- ordered Zr0.75Ti0.25O2 (space group No. 215), pressurized to 7.5 GPa: TM electron band mass 2.72 mₑ
- Ga5Bi2AsSb2 (space group I-4m2): PET-OMat-S (machine-learned potential) cell volume per atom 30.1 Å³/atom
- CuSiF6 (space group No. 2): WC maximum spin magnetic moment on a single atom 0.762 μB
- intermetallic LaCoRhPt3 (space group No. 74): r2SCAN meta-GGA (remark: not the ground state; doubtful: two programs disagree under PBEsol) net magnetization 0.46 μB per atom
- ScSnO (scandium tin oxide) (space group No. 129): MACE-MPA-0 (machine-learned potential) E_form -2.14 eV per atom
- CrCo2PdN (chromium cobalt palladium nitride) (space group No. 123): PBEsol+SOC D(E) averaged from about 0.2 eV below to about 0.2 eV above EF 1.139 states/eV per atom, maximum spin magnetic moment on a single atom 1.683 μB, maximum absolute site-resolved orbital moment m_orb 0.023 μB
- intermetallic Nb4Li3 (space group No. 191): DFT (PBEsol) cell volume per atom 15.9 Å³/atom
- intermetallic Y3Ru2Sn (space group No. 123): DFT (PBEsol) mass per unit volume 7.694 g cm⁻³, mean nearest-neighbour distance 2.957 Å, lattice constant a 3.456 Å, unit cell dimension c 10.62 Å, average of the 14 shortest interatomic distances from the Sn site 3.339 Å
- PbGe2Si5 (space group No. 25), uniaxial strain ε = +2.4% along [001]: PET-OMAD-S (machine-learned potential) cell volume per atom 22.9 Å³/atom
- intermetallic Ni2AgCu5 (space group No. 25), uniaxial strain ε = -2% along [100]: HSE06 hybrid DFT calculated bandgap 0.00 eV
- Al2Si2O7 (space group No. 11): SevenNet-0 (machine-learned potential) E_form -2.80 eV per atom [expt.: Al2Si2O7 (phase not stated): formation enthalpy = -767.5 kcal/mol, or -3.026 eV/atom (298 K)]
- beta-CuCNS (space group No. 160), uniaxially strained by +1.6% along [11-20], zero transverse strain: DSH calculated direct gap Eg,dir 4.819 eV [expt.: CuCNS (rhombohedral beta-CuCNS, R3m): smallest direct gap = 3.84 eV (film, UV-vis absorption)]